{"formula": "PtCu3Al3", "sg": "R3m", "xc": "r2SCAN", "lattice constant a [Å]": 2.785, "lattice constant c [Å]": 43.09, "density [g/cm³]": 8.031, "mean distance to the nearest neighbour [Å]": 2.548}
{"formula": "monoclinic BaSiP2O8", "sg": "C2/m", "xc": "HSE06", "lattice constant a [Å]": 7.967, "lattice constant b [Å]": 4.954, "lattice constant c [Å]": 7.665, "density [g/cm³]": 3.912, "mean distance to the nearest neighbour [Å]": 1.643, "β of the conventional cell [°]": 94.14}
{"formula": "tetragonal ScPd2Ni", "sg": "P4/mmm", "case": "ferromagnetic", "xc": "PBEsol", "lattice constant a [Å]": 3.905, "lattice constant c [Å]": 3.764, "density [g/cm³]": 9.154, "mean distance to the nearest neighbour [Å]": 2.712}
{"formula": "tetragonal CuMoFe2Pt4", "sg": "P4/mmm", "case": "(001) plane strained biaxially by +0.75%", "xc": "PBEsol", "lattice constant a [Å]": 2.737, "lattice constant c [Å]": 14.78, "density [g/cm³]": 15.78, "mean distance to the nearest neighbour [Å]": 2.650, "shortest distance from Mo to its first shell of neighbours [Å]": 2.737, "longest distance from Mo to its first shell of neighbours [Å]": 2.757}
{"formula": "rhombohedral YCo3", "sg": "R-3m", "experiment": "a = 5.02, c = 24.4 Å (diffraction)", "xc": "PBEsol", "lattice constant a [Å]": 4.902, "lattice constant c [Å]": 24.04, "density [g/cm³]": 7.939, "mean distance to the nearest neighbour [Å]": 2.512, "shortest distance from Co to its first shell of neighbours [Å]": 2.395, "longest distance from Co to its first shell of neighbours [Å]": 2.498}
{"formula": "orthorhombic SrZrO3", "sg": "Pnma", "case": "uniaxial strain ∥ [100]: +2.4%", "experiment": "SrZrO3 (Pnma): a = 5.811, b = 8.196, c = 5.791 Å (diffraction, on the paper's own axes); unstrained SrZrO3 (Pnma): density 5.48 g/cm³", "xc": "HSE06", "lattice constant a [Å]": 5.966, "lattice constant b [Å]": 8.157, "lattice constant c [Å]": 5.732, "density [g/cm³]": 5.402, "mean distance to the nearest neighbour [Å]": 2.180, "shortest distance from O to its first shell of neighbours [Å]": 2.087}
{"formula": "orthorhombic HfNi2Ru4Zn", "sg": "Amm2", "case": "(001) plane strained biaxially by -0.75%", "xc": "r2SCAN", "lattice constant a [Å]": 4.270, "lattice constant b [Å]": 5.412, "lattice constant c [Å]": 9.399, "density [g/cm³]": 11.71, "mean distance to the nearest neighbour [Å]": 2.554, "shortest distance from Hf to its first shell of neighbours [Å]": 2.616}
{"formula": "tetragonal Hf3FeIr2", "sg": "P4/mmm", "case": "(001) plane strained biaxially by -1.2%", "xc": "r2SCAN", "lattice constant a [Å]": 3.186, "lattice constant c [Å]": 9.821, "density [g/cm³]": 16.26, "mean distance to the nearest neighbour [Å]": 2.759, "shortest distance from Hf to its first shell of neighbours [Å]": 2.733, "longest distance from Hf to its first shell of neighbours [Å]": 3.363}
{"formula": "monoclinic Hf2ZrTiO8", "sg": "C2/m", "case": "(001) plane strained biaxially by +1%", "xc": "HSE06", "lattice constant a [Å]": 9.590, "lattice constant b [Å]": 6.377, "lattice constant c [Å]": 4.718, "density [g/cm³]": 7.183, "mean distance to the nearest neighbour [Å]": 2.015, "shortest distance from Ti to its first shell of neighbours [Å]": 1.976}
{"formula": "orthorhombic GeS", "sg": "Imma", "experiment": "GeS (amorphous): density 3.31 g/cm³", "xc": "r2SCAN+D3(BJ)", "lattice constant a [Å]": 3.421, "lattice constant b [Å]": 4.128, "lattice constant c [Å]": 14.71, "density [g/cm³]": 3.349, "mean distance to the nearest neighbour [Å]": 2.235, "shortest distance from Ge to its first shell of neighbours [Å]": 2.235}
{"formula": "HgGaBr4", "sg": "P-1", "case": "+4.5% biaxial strain in the (001) plane", "xc": "HSE06+D3", "lattice constant a [Å]": 7.165, "lattice constant b [Å]": 7.334, "lattice constant c [Å]": 9.743, "density [g/cm³]": 4.538, "mean distance to the nearest neighbour [Å]": 2.385, "shortest distance from Br to its first shell of neighbours [Å]": 2.309}
{"formula": "trigonal MgHg5S2Te4", "sg": "P3m1", "case": "(0001) plane strained biaxially by +1.2%", "xc": "r2SCAN", "lattice constant a [Å]": 4.546, "lattice constant c [Å]": 21.74, "density [g/cm³]": 6.835, "mean distance to the nearest neighbour [Å]": 2.721, "shortest distance from Te to its first shell of neighbours [Å]": 2.780, "longest distance from Te to its first shell of neighbours [Å]": 2.859}
{"formula": "Sc6TaO12", "sg": "R-3", "xc": "PBEsol", "lattice constant a [Å]": 9.254, "lattice constant c [Å]": 8.704, "density [g/cm³]": 4.960, "mean distance to the nearest neighbour [Å]": 2.022}
{"formula": "tetragonal Mo2RhCo", "sg": "P4/mmm", "xc": "r2SCAN", "lattice constant a [Å]": 2.682, "lattice constant c [Å]": 7.558, "density [g/cm³]": 10.80, "mean distance to the nearest neighbour [Å]": 2.630}
{"formula": "monoclinic Sr2CoB2O6", "sg": "C2/m", "case": "(001) plane strained biaxially by +3%", "xc": "PBEsol", "lattice constant a [Å]": 9.213, "lattice constant b [Å]": 5.287, "lattice constant c [Å]": 5.937, "density [g/cm³]": 4.606, "mean distance to the nearest neighbour [Å]": 1.672, "shortest distance from B to its first shell of neighbours [Å]": 1.375}
{"formula": "trigonal Ga3Y4BN8", "sg": "P3m1", "xc": "r2SCAN", "lattice constant a [Å]": 3.492, "lattice constant c [Å]": 21.59, "density [g/cm³]": 5.008, "mean distance to the nearest neighbour [Å]": 1.981}
{"formula": "CoAg2Cu2", "sg": "I4/mmm", "case": "+2% biaxial strain in the (001) plane", "xc": "PBEsol", "lattice constant a [Å]": 2.780, "lattice constant c [Å]": 17.30, "density [g/cm³]": 9.983, "mean distance to the nearest neighbour [Å]": 2.536, "shortest distance from Cu to its first shell of neighbours [Å]": 2.441, "longest distance from Cu to its first shell of neighbours [Å]": 2.896}
{"formula": "trigonal ZnZrF6", "sg": "P-31c", "xc": "r2SCAN", "lattice constant a [Å]": 5.113, "lattice constant c [Å]": 9.635, "density [g/cm³]": 4.119, "mean distance to the nearest neighbour [Å]": 2.021}
{"formula": "SnPbSi4CGe5", "sg": "R3", "case": "+2.4% biaxial strain in the (0001) plane", "xc": "r2SCAN", "lattice constant a [Å]": 6.899, "lattice constant c [Å]": 19.44, "density [g/cm³]": 5.056, "mean distance to the nearest neighbour [Å]": 2.290, "shortest distance from Sn to its first shell of neighbours [Å]": 2.356, "longest distance from Sn to its first shell of neighbours [Å]": 2.605}
{"formula": "VBr3", "sg": "C2/m", "case": "no spin", "experiment": "VBr3 (BiI3 type, R-3): density 4.2 g/cm³ (298 K, pycnometer)", "xc": "r2SCAN+D3(BJ)", "lattice constant a [Å]": 6.251, "lattice constant b [Å]": 10.23, "lattice constant c [Å]": 6.569, "density [g/cm³]": 4.801, "mean distance to the nearest neighbour [Å]": 2.439}
{"formula": "BaS", "sg": "Pm-3m", "case": "at 6 GPa", "experiment": "BaS (cubic, Fm-3m) at ambient pressure: density 4.25 g/cm³ (298 K)", "xc": "HSE06", "lattice constant a [Å]": 3.696, "density [g/cm³]": 5.572, "mean distance to the nearest neighbour [Å]": 3.201, "shortest distance from S to its first shell of neighbours [Å]": 3.201, "longest distance from S to its first shell of neighbours [Å]": 3.201, "change in volume [%]": -9.459}
{"formula": "rhombohedral GeSb6S10", "sg": "R-3m", "xc": "r2SCAN+rVV10", "lattice constant a [Å]": 3.877, "lattice constant c [Å]": 93.02, "density [g/cm³]": 4.623, "mean distance to the nearest neighbour [Å]": 2.692, "shortest distance from Ge to its first shell of neighbours [Å]": 2.705, "longest distance from Ge to its first shell of neighbours [Å]": 2.705}
{"formula": "Co2Pt2Cu3", "sg": "C2/m", "case": "+1.5% biaxial strain in the (001) plane", "xc": "PBEsol", "lattice constant a [Å]": 11.08, "lattice constant b [Å]": 2.694, "lattice constant c [Å]": 6.347, "density [g/cm³]": 13.18, "mean distance to the nearest neighbour [Å]": 2.505, "shortest distance from Cu to its first shell of neighbours [Å]": 2.462}
{"formula": "defect chalcopyrite CdAl2Se4", "case": "(001) plane strained biaxially by -0.8%", "experiment": "unstrained CdAl2Se4 (defect chalcopyrite, I-4): density 4.54 g/cm³; unstrained CdAl2Se4 (tetragonal, chalcopyrite type, I-4): a = 5.735 Å", "xc": "r2SCAN", "lattice constant a [Å]": 5.774, "lattice constant c [Å]": 10.86, "density [g/cm³]": 4.423, "mean distance to the nearest neighbour [Å]": 2.434, "shortest distance from Al to its first shell of neighbours [Å]": 2.397, "longest distance from Al to its first shell of neighbours [Å]": 2.398}